First-principles data

Mo2STe3 (space group No. 12) by r²SCAN+rVV10 => mean atomic volume 24.0 Å^3/atom
Ti4Mo3 (space group No. 12) by PBEsol => mean atomic volume 15.6 Å^3/atom
WPdAu3 (space group No. 8) by r²SCAN => mean atomic volume 16.4 Å^3/atom
HfTi2Sb (space group No. 63) by r²SCAN => mean atomic volume 19.5 Å^3/atom
U2SbN2 (space group No. 139) by LDA => mean atomic volume 17.3 Å^3/atom; vs experimental value: volume = 18.67 Å³/atom (diffraction)
Sc10SbAs7Se2 (space group No. 6) by HISS => mean atomic volume 20.8 Å^3/atom
Li4AgCu (space group No. 38) by r²SCAN => mean atomic volume 15.2 Å^3/atom
Fe3Ga2Si4 (space group Cmcm) by SevenNet-0 (machine-learned potential) => mean atomic volume 12.5 Å^3/atom
AlTaSe4 (space group No. 10) by r²SCAN+D3(BJ) => mean atomic volume 23.2 Å^3/atom
Zn3CdGe2Pb2As8 (space group No. 5) by r²SCAN => mean atomic volume 25.2 Å^3/atom
MgPt2Zn2Ga2 (space group No. 166) by r²SCAN => mean atomic volume 15.9 Å^3/atom
NbCu2Al (space group No. 123) by PET-OMAD-S (machine-learned potential) => mean atomic volume 13.6 Å^3/atom
BaMg2SbBi (space group No. 8) by GAM => mean atomic volume 35.7 Å^3/atom
MgAg2SiTe3S (space group No. 8) by r²SCAN => mean atomic volume 28.5 Å^3/atom
Cd2SeTe (space group No. 31) by SevenNet-0 (machine-learned potential) => mean atomic volume 33.0 Å^3/atom
ZnAl2SiAs4 (space group No. 121) by PBEsol => mean atomic volume 22.2 Å^3/atom
Sr3Zr2PbO9 (space group No. 164) by SCAN => mean atomic volume 14.6 Å^3/atom
HfTiTa2Ge2 (space group No. 107) by PBEsol => mean atomic volume 17.3 Å^3/atom
NbV3Mo2Al2 (space group No. 5) by PBEsol => mean atomic volume 14.5 Å^3/atom
Zr2TiRh3 (space group No. 71) by r²SCAN => mean atomic volume 17.0 Å^3/atom
potassium hexafluorobromate(V) (space group No. 166) by r²SCAN+rVV10 => mean atomic volume 14.5 Å^3/atom
Ba2Mg2SiGe (space group No. 26) by LDA => mean atomic volume 26.0 Å^3/atom
CdZn4O5 (space group No. 82) by N12 => mean atomic volume 12.6 Å^3/atom
Cd2Hg3Se2TeS2 (space group No. 6) by Stillinger-Weber (force field) => mean atomic volume 27.8 Å^3/atom
Pd2Cd (space group No. 2) by r²SCAN => mean atomic volume 16.2 Å^3/atom
Ca2Pd2AsP (space group Cm) by r²SCAN => mean atomic volume 20.6 Å^3/atom
SrZn (space group Pnma) by PET-MAD-S 1.6 (machine-learned potential) => mean atomic volume 31.2 Å^3/atom
Ti5ReMo2 (space group No. 25) by HSE06 => mean atomic volume 16.1 Å^3/atom
Au3VSe4 (space group No. 215) by PBEsol => mean atomic volume 26.6 Å^3/atom
Ca5Ag4Zn (space group No. 123) by r²SCAN => mean atomic volume 24.9 Å^3/atom
Cs3RbPd2H8 (space group No. 81) by SevenNet-l3i5 (machine-learned potential) => mean atomic volume 24.9 Å^3/atom
BaAs3 (space group No. 12) by MACE-MPA-0 (machine-learned potential) => mean atomic volume 28.3 Å^3/atom